At the PBEsol level, ordered CdSe0.25Te0.75 (Pmm2) shows a volume of 32.6 Å³/atom.

At the PBE level, Li2MnFeO4 (P2) (-0.5% biaxial strain in the (001) plane) shows a volume of 9.1 Å³/atom.

According to PBE, Ni2In-type Cu2In has a volume of 15.5 Å³/atom.

According to PET-MAD-S 1.6 (machine-learned potential), D022 VAl3 (I4/mmm) has a volume of 14.4 Å³/atom.

At the vdW-DF2 level, O3-sodium cobalt oxide (ε_[1-100] = +2.4%, uniaxial) shows a volume of 10.3 Å³/atom.

At the PET-MAD-S 1.6 (machine-learned potential) level, NbNO (I41md) (+3% biaxial strain in the (001) plane) shows a volume of 13.3 Å³/atom. When unstrained NbNO (P21/c) is measured, the volume is 10.65 Å³/atom (diffraction).

At the SevenNet-0 (machine-learned potential) level, Ge2N2O (Cmc21) shows a volume of 14.3 Å³/atom. When it is measured, the volume is 13.68 Å³/atom (diffraction).

At the optB88-vdW level, YAH (yttrium monoaluminate) shows a volume of 12.0 Å³/atom. Measurements on it find a volume of 12.34 Å³/atom (diffraction).

According to rev-vdW-DF2, vacancy-ordered double perovskite cesium hexachloroplatinate(IV) (Fm-3m) has a volume of 29.8 Å³/atom. As measured, it has a volume of 29.35 Å³/atom (diffraction).

At the PBE level, Ni5Li4Ga (P4/m) shows a volume of 11.4 Å³/atom.

At the SevenNet-0 (machine-learned potential) level, titanium(IV) oxide(B) (ε_[010] = +2.4%, uniaxial) shows a volume of 12.3 Å³/atom. As measured, unstrained TiO2 (P42/mnm) has a volume of 10.41 Å³/atom (diffraction).

At the PBEsol level, mercury monoxide (P6_3mc) shows a volume of 17.3 Å³/atom. Measurements on HgO (Imm2) find a volume of 16.13 Å³/atom (diffraction).